First-principles data

FePt2Ni (P4/mmm, #123) (+0.75% biaxial strain in the (001) plane) was studied in HSE, where its density of states N(E) averaged over approximately E_F ± 0.2 eV equals 0.255 states/eV per atom, its spin polarisation in the vicinity of the Fermi level equals -40.64 % and its largest local magnetic moment (spin contribution) equals 3.746 μB.

Within MACE-MPA-0 (machine-learned potential), Ce2PdGe (P2_1/m, #11) is found to have a ΔE_f of -0.70 eV/atom.

Within GGA-PBEsol, Hf3Ta3In2 (I4mm, #107) is found to have a volume of 19.7 A^3/atom.

Y2NiZn (P2_1/m, #11) (+0.8% uniaxial strain along [001]) was studied in GGA-PBEsol, where its volume equals 20.8 A^3/atom.

Cs2YScS4 (P-3m1, #164) was studied in HSE, where its theoretical band gap equals 2.91 eV.

Ta2Re2STe7 (P3m1, #156) was studied in rVV10, where its volume equals 26.4 A^3/atom.

Within HSEsol, Sc2V2O7 (C2/m, #12) (no spin) (remark: doubtful: it includes the strain energy of another functional's geometry) is found to have a total energy referenced to the ferromagnetically initialised calculation of 493.2 meV per V atom.

CoNiCu3 (Imm2) (+5.4% shear strain between [001] and [010]) was studied in GGA-PBEsol, where its density of states N(E) averaged over approximately E_F ± 0.2 eV equals 0.987 states/eV per atom, its spin polarisation in the vicinity of the Fermi level equals -60.95 %, its largest local magnetic moment (spin contribution) equals 1.559 μB, its energy relative to the unstrained structure equals 10.74 meV per atom and its shear stress τ equals 5.789 GPa.

TiMoS2Te2 (P-6m2, #187) was studied in optPBE-vdW, where its volume equals 22.8 A^3/atom.

Ni3P2 (P-4m2) (+3% uniaxial strain along [100], other dimensions held) was studied in r²SCAN, where its density of states N(E) averaged over approximately E_F ± 0.2 eV equals 0.748 states/eV per atom, its energy relative to the unstrained structure equals 7.367 meV per atom and its stress along the uniaxial loading direction (positive for tension) equals 6.087 GPa.

Within N12, cubic ZrO2 is found to have a volume of 10.7 A^3/atom. When it is measured, the volume is 10.99 Å³/atom (diffraction).

Within r²SCAN, Fe8GaN4 (I4/m, #87) is found to have a net magnetic moment μ of 0.80 μB per atom.

B8 AlAs was studied in GFN1-xTB (tight binding) (remark: doubtful: it relaxed to a cell whose proportions differ from the given one's by over 8%), where its bulk modulus B_0 equals 85 GPa. When it is measured, the bulk modulus is 73 GPa (NiAs type, high-pressure phase, extrapolated to zero pressure, EDXD).

Within MACE-MPA-0 (machine-learned potential), Ta2VO6 (P4_2/mnm, #136) (+3% biaxial strain in the (001) plane) (remark: not the ground state) is found to have an energy relative to the unstrained structure of 20.17 meV per atom and an average in-plane stress (tensile positive) of 8.718 GPa.

Within HSE, LaRuSi2 (Cmcm, #63) is found to have a volume of 19.0 A^3/atom.

Within PET-OMAD-S (machine-learned potential), Sr4Ir4Ga2SiGe (I4mm) (-1.2% uniaxial strain along [100]) is found to have an energy relative to the unstrained structure of 1.278 meV per atom and a stress along the uniaxial loading direction (positive for tension) of -1.589 GPa.

BTe3O3F15 (P63/m) was studied in HSE06+D3, where its electron effective mass m* equals 1.11 m₀.

Within r²SCAN, NaAuI6 (P-1, #2) is found to have a bulk modulus B_0 of 7 GPa.

Ta2WVTe8 (P3m1, #156) (+0.8% biaxial strain in the (0001) plane) was studied in HSE, where its theoretical band gap equals 0.00 eV.

HgAsP (I2_12_12_1, #24) was studied in HSE (remark: doubtful: it includes the strain energy of another functional's geometry), where its ΔE_f equals 0.03 eV/atom.

Within r2SCAN+D3(BJ)-ATM+SOC, Ti3Nb3Ir2 (Pmm2, #25) is found to have a density of states N(E) averaged over approximately E_F ± 0.2 eV of 0.801 states/eV per atom.

Ba2CoOsO6 (P4/mmm, #123) (P4/mmm order with 67% unlike pairs) was studied in r²SCAN (remark: doubtful), where its total-energy difference E − E(ordered Fm-3m) equals 11.11 meV per atom.

Within DD-RSH-CAM, C3H10Cl2N2O4 (P-1, #2) is found to have a theoretical band gap of 10.52 eV.

Within rSCAN, BaCa2Zn2Ga2 (R-3m, #166) (remark: doubtful: it includes the strain energy of another functional's geometry) is found to have a ΔE_f of -0.40 eV/atom.